crystal  symmetry  functional  atomic volume [Å3/atom]  measured
hexagonal Al1 Cu1 Se2  No. 194  DFT-HSE06  22  Al1 Cu1 Se2 (I-42d): volume = 21.54 Å³/atom (diffraction)